First-principles data

rhombohedral K1 Li1 O6 Ta2 (#146), -2.4% biaxial strain in the (0001) plane by DFT (PBE) => a-axis length 5.499 Å, lattice constant c 14.18 Å, density 6.760 g cm⁻³, nearest-neighbor distance averaged over all atoms 2.015 Å, d_min(K–first shell) 2.613 Å, longest center-to-vertex distance in the K coordination polyhedron 2.973 Å
chalcopyrite LiGaTe2 by DFT (PBE) => a-axis length 6.408 Å, lattice constant c 11.99 Å, density 4.476 g cm⁻³, nearest-neighbor distance averaged over all atoms 2.689 Å; vs experiment: a = 6.338, c = 11.701 Å (chalcopyrite, 300 K, powder XRD)
trigonal As2 Ge2 Te5 (#164), +1.5% uniaxial strain along [11-20] by rev-vdW-DF2 => a-axis length 4.157 Å, lattice constant c 16.56 Å, density 6.197 g cm⁻³, nearest-neighbor distance averaged over all atoms 2.914 Å, d_min(As–first shell) 2.854 Å, longest center-to-vertex distance in the As coordination polyhedron 3.037 Å; vs experiment: unstrained As2 Ge2 Te5 (trigonal, P-3m1): a = 4.084, c = 17.01 Å, density 6.3 g/cm³ (X-ray density)
trigonal Mo3 Re1 S5 Se3 (#156), +0.8% biaxial strain in the (0001) plane by PBE+D3(BJ) => a-axis length 3.237 Å, lattice constant c 24.36 Å, density 6.548 g cm⁻³, nearest-neighbor distance averaged over all atoms 2.444 Å, d_min(Re–first shell) 2.389 Å, longest center-to-vertex distance in the Re coordination polyhedron 2.390 Å
Ruddlesden-Popper Sr2SnO4 (#139), -1.6% biaxial strain in the (110) plane by DFT (r2SCAN) => a-axis length 4.057 Å, lattice constant c 12.45 Å, density 5.802 g cm⁻³, nearest-neighbor distance averaged over all atoms 2.130 Å, d_min(Sn–first shell) 2.028 Å, longest center-to-vertex distance in the Sn coordination polyhedron 2.046 Å; vs experiment: unstrained Sr2SnO4 (K2MgF4 type, I4/mmm): a = 4.037, c = 12.53 Å
tetragonal ordered Ba0.8Ca0.2O (#139) by DFT (PBE) => a-axis length 3.892 Å, lattice constant c 27.51 Å, density 5.336 g cm⁻³, nearest-neighbor distance averaged over all atoms 2.571 Å, d_min(Ba–first shell) 2.556 Å, longest center-to-vertex distance in the Ba coordination polyhedron 3.086 Å
tetragonal Au1 Bi1 Br6 Cs2 (#123) by DFT (PBEsol) => a-axis length 5.587 Å, lattice constant c 11.47 Å, density 5.341 g cm⁻³, nearest-neighbor distance averaged over all atoms 2.984 Å
calcite-type ZnCO3, at 15 GPa by DFT (PBEsol) => a-axis length 4.580 Å, lattice constant c 14.03 Å, density 4.900 g cm⁻³, nearest-neighbor distance averaged over all atoms 1.433 Å, d_min(Zn–first shell) 2.032 Å, longest center-to-vertex distance in the Zn coordination polyhedron 2.032 Å; vs experiment: ZnCO3 (smithsonite, R-3c) at ambient pressure: a = 4.653 Å, density 4.4 g/cm³
monoclinic Hf3 S5 Se3 Zr1 (#8) by r2SCAN+D3(BJ) => a-axis length 24.93 Å, length of lattice vector b 3.684 Å, lattice constant c 6.377 Å, density 5.997 g cm⁻³, nearest-neighbor distance averaged over all atoms 2.573 Å, conventional unit cell angle β 104.5 deg
orthorhombic Mo1 Ti1 (#65), at 8 GPa by DFT (PBE) => a-axis length 3.127 Å, length of lattice vector b 4.606 Å, lattice constant c 4.246 Å, density 7.810 g cm⁻³, nearest-neighbor distance averaged over all atoms 2.636 Å, d_min(Ti–first shell) 2.636 Å
orthorhombic Fe4 Sc3 Si4 (#71) by DFT (PBE) => a-axis length 3.885 Å, length of lattice vector b 6.546 Å, lattice constant c 12.63 Å
monoclinic Sn1 Te4 Zr1 (#10), +2% uniaxial strain along [001] by PBE+D3(BJ) => a-axis length 6.286 Å, length of lattice vector b 3.905 Å, lattice constant c 7.498 Å, density 6.500 g cm⁻³, nearest-neighbor distance averaged over all atoms 2.909 Å, d_min(Te–first shell) 2.888 Å
rhombohedral C3 Mn17 Sm2 (#166) by DFT (PBE) => a-axis length 8.624 Å, lattice constant c 12.51 Å
hexagonal N3 Ta2 Ti1 (#187), at 4 GPa by DFT-LDA => a-axis length 2.879 Å, lattice constant c 8.313 Å, density 12.57 g cm⁻³, nearest-neighbor distance averaged over all atoms 2.157 Å
tetragonal Mg1 O4 Sn2 Zn1 (#129), at 3 GPa by PBE+D3(BJ) => a-axis length 3.841 Å, lattice constant c 14.91 Å, density 5.903 g cm⁻³, nearest-neighbor distance averaged over all atoms 2.058 Å, d_min(O–first shell) 1.988 Å, longest center-to-vertex distance in the O coordination polyhedron 2.240 Å
orthorhombic B7 Re1 Y3 (#63) by DFT (PBEsol) => a-axis length 3.501 Å, length of lattice vector b 15.69 Å, lattice constant c 9.302 Å, density 6.872 g cm⁻³, nearest-neighbor distance averaged over all atoms 2.074 Å; vs experiment: a = 3.537, b = 15.859, c = 9.396 Å (diffraction, on the paper's own axes)